DFT results

[SevenNet-l3i5 (machine-learned potential)] Ti3SiCN3 (P4mm, No. 99): volume = 9.4 Å³ per atom
[PBEsol] wurtzite AlSb (P63mc): volume = 29.3 Å³ per atom [expt.: AlSb (F-43m): volume = 28.86 Å³/atom (diffraction)]
[r²SCAN] NiB (Cmcm, No. 63): volume = 7.9 Å³ per atom [expt.: volume = 8.02 Å³/atom (diffraction)]
[GFN1-xTB (tight binding)] alpha-Ti, -2.4% biaxial strain in the (0001) plane: volume = 17.8 Å³ per atom [expt.: unstrained Ti (P63/mmc): volume = 17.66 Å³/atom (diffraction)]
[r²SCAN] CdTe, +1.5% uniaxial strain along [001]: volume = 35.4 Å³ per atom [expt.: unstrained CdTe (F-43m): volume = 34.01 Å³/atom (diffraction)]
[PBEsol] TiMo2 (I4/mmm): volume = 15.3 Å³ per atom
[PET-MAD-S 1.6 (machine-learned potential)] Li8SO3 (Pm-3m, No. 221): volume = 9.7 Å³ per atom
[PBE] Nb2SiAs (P63/mmc, No. 194): volume = 17.7 Å³ per atom
[PBEsol] MoSiC2 (P63mc): volume = 11.5 Å³ per atom
[WC] L21 SnNi2Mg: volume = 14.3 Å³ per atom [expt.: volume = 14.17 Å³/atom (diffraction)]
[SevenNet-l3i5 (machine-learned potential)] GaBP2 (P3m1), +1% biaxial strain in the (0001) plane: volume = 16.1 Å³ per atom
[Tersoff (force field)] diamond-cubic Ge (Fd-3m), +1.5% biaxial strain in the (001) plane: volume = 23.1 Å³ per atom [expt.: unstrained Ge (Fd-3m): volume = 22.64 Å³/atom (298 K, diffraction)]
[PBE] HfSiO4 (I41/amd), at 3 GPa: volume = 11.0 Å³ per atom [expt.: HfSiO4 (I41/amd) at ambient pressure: volume = 10.73 Å³/atom (diffraction)]
[r²SCAN] hexagonal close-packed Y: volume = 33.3 Å³ per atom [expt.: volume = 33.18 Å³/atom (diffraction)]
[r²SCAN] D022 Al3Ti, at 6 GPa: volume = 14.9 Å³ per atom
[BLYP+D3] CsO (Immm, No. 71), +2.4% biaxial strain in the (001) plane: volume = 29.3 Å³ per atom [expt.: unstrained CsO (Immm): volume = 26.11 Å³/atom (diffraction)]
[LDA] Al3ScN4 (P3m1, No. 156): volume = 11.1 Å³ per atom
[PBEsol] LiAsF6 (R-3, No. 148) (remark: doubtful: two programs disagree under PBEsol): volume = 12.0 Å³ per atom
[PBE] Cu4Br3Cl (P-43m, No. 215): volume = 22.6 Å³ per atom
[PBEsol] KScTe2 (R-3m): volume = 31.4 Å³ per atom
[PBE] hawleyite (CdS): volume = 26.0 Å³ per atom [expt.: volume = 24.81 Å³/atom (diffraction)]
[MACE-MPA-0 (machine-learned potential)] Zn2SSe (P3m1, No. 156), -1.5% biaxial strain in the (0001) plane: volume = 21.5 Å³ per atom
[AM05] rutile ZnF2 (P42/mnm), at 12 GPa: volume = 10.7 Å³ per atom [expt.: ZnF2 (P42/mnm) at ambient pressure: volume = 11.55 Å³/atom (diffraction)]
[r²SCAN] GaSb: volume = 28.9 Å³ per atom